Calculated properties

Task: estimate the LDA result for Be3 Co1 Fe1 Zn3 (P-4m2).
Answer: magnetic moment per atom 0.21 μB per atom

Task: estimate the PBEsol result for L11 NiCu(11-20) (t_film = 3.7 Å).
Answer: magnetic moment per atom 0.22 μB per atom

Q: What does PBEsol give for Pd4 Si4 Ti1 V3 (Pm)?
A: The magnetic moment per atom is 0.18 μB per atom.

Q: What does PW91 give for Co3 Fe1 Ni3 Pd1 (P-4m2)?
A: The magnetic moment per atom is 1.20 μB per atom.

Q: What does revPBE give for a slab model of the (110) surface of Fe1 Rh1 (ca. 10 Å thick, outermost iron exchanged for manganese)?
A: The magnetic moment per atom is 2.18 μB per atom.

Task: estimate the r2SCAN result for 2H-BaMnO3 (P6_3/mmc).
Answer: magnetic moment per atom 0.60 μB per atom

Q: What does WC give for the (100) surface of TiCrO4 (Pmn21) (4.4 Å film)?
A: The magnetic moment per atom is 0.33 μB per atom.

Q: What does PBE give for C1 Fe2 Ni1 (Cc)?
A: The magnetic moment per atom is 0.88 μB per atom.

Task: estimate the r2SCAN result for Co1 Mg1 O2 (Pmn2_1) (remark: not the ground state).
Answer: magnetic moment per atom 0.75 μB per atom

Q: What does WC give for Mn1 Zn1(110) (Pm-3m) (t_film = 4.2 Å) (remark: not the ground state)?
A: The magnetic moment per atom is 1.77 μB per atom.

Task: estimate the PBEsol result for CoPt2Ni (Pmmm).
Answer: magnetic moment per atom 0.84 μB per atom

Task: estimate the LDA result for a nanosheet of Bi1 In1 Mn1 Te4 (R3m) (1 ML).
Answer: magnetic moment per atom 0.70 μB per atom

Q: What does optB86b-vdW give for Al2 O6 Sc1 Ti1 (R3)?
A: The magnetic moment per atom is 0.10 μB per atom.

Q: What does LDA (VWN) give for hcp Co?
A: The magnetic moment per atom is 1.54 μB per atom.
Experiment gives it a saturation moment per atom of 1.72 μB (single crystal, Magnetization curves down to 2.4 K).

Q: What does PBEsol give for the (110) surface of Mo2Co2Ni (I4/mmm) (3.7 Å film)?
A: The magnetic moment per atom is 0.73 μB per atom.

Task: estimate the WC result for a slab model of the (110) surface of Ag1 Ni1 (ca. 8 Å thick, outermost silver exchanged for gold).
Answer: magnetic moment per atom 0.19 μB per atom

Q: What does WC give for the (111) surface of Ni (Fm-3m) (8.1 Å film)?
A: The magnetic moment per atom is 0.67 μB per atom.

Task: estimate the PBEsol result for Fe1 Nb1 O4 (Cmmm) (remark: not the ground state).
Answer: magnetic moment per atom 0.81 μB per atom

Q: What does PBEsol give for Ni3 Pt2(001) (C2/m) (t_film = 4.1 Å)?
A: The magnetic moment per atom is 0.66 μB per atom.

Task: estimate the HSE06 result for a sheet of H2CoO2 (P-3m1) (1 layer).
Answer: magnetic moment per atom 0.60 μB per atom

Task: estimate the PBE result for L10 NiFe (P4/mmm).
Answer: magnetic moment per atom 1.60 μB per atom
Experiment gives Fe0.5Ni0.5 (alloy, Fm-3m) a saturation moment per atom of 1.56 μB (single crystal, 300 K, disordered, volume magnetization).

Task: estimate the optB88-vdW result for Fe1 Mn1 Ni2(110) (Pmmm) (t_film = 8.3 Å).
Answer: magnetic moment per atom 1.97 μB per atom

Task: estimate the LDA result for B2 CoFe(110) (t_film = 9.9 Å).
Answer: magnetic moment per atom 2.23 μB per atom

Q: What does PBE give for a slab model of the (001) surface of Fe1 Mo1 Si2 (approximately 9 Å thick, indexed in the unit cell of the ordered structure)?
A: The magnetic moment per atom is 0.36 μB per atom.

Task: estimate the PBE result for Bi2 Fe2 Rb1 (I4/mmm).
Answer: magnetic moment per atom 0.93 μB per atom

Q: What does PBE give for β-FeB(001) (Pnma) (t_film = 4.0 Å)?
A: The magnetic moment per atom is 1.00 μB per atom.

Task: estimate the PBEsol result for Ta2VCo6Ni3 (R3m).
Answer: magnetic moment per atom 0.15 μB per atom

Q: What does PBE give for a slab model of the (111) surface of Ag (ca. 7 Å thick, outermost silver exchanged for cobalt)?
A: The magnetic moment per atom is 1.25 μB per atom.

Task: estimate the r2SCAN result for Fe1 Ni3 (Pmmn).
Answer: magnetic moment per atom 1.25 μB per atom
When Fe1 Ni3 (Pm-3m) is measured, the saturation moment per atom is 1.183 μB (magnetic induction).

Q: What does PBEsol give for the (010) surface of Fe2GeSi (Pmn21) (16.5 Å film)?
A: The magnetic moment per atom is 0.76 μB per atom.

Task: estimate the PBEsol result for Fe3 Ni2(110) (C2/m) (t_film = 11.2 Å).
Answer: magnetic moment per atom 1.75 μB per atom

Q: What does LDA give for Fe2 Ni1 Ru1 (P4/mmm)?
A: The magnetic moment per atom is 1.50 μB per atom.